Calculated properties

PET-OMAD-S (machine-learned potential) run on Li2ClF in P4/mmm finished: average volume per atom = 12.7 Å³/atom
PBE run on rhombohedral aluminium carbide in R-3m, at a pressure of 15 GPa finished: average volume per atom = 10.8 Å³/atom; vs observed: Al4C3 (R-3m) at ambient pressure: volume 11.42 Å³/atom (diffraction)
r2SCAN run on α-strontium finished: density of states within about 0.4 eV of the Fermi energy = 1.210 states/eV per atom
PBEsol run on B2Ir3La in P6/mmm (remark: doubtful) finished: polarization-averaged intraband plasma energy = 3.948 eV, ħω_p,c = 4.739 eV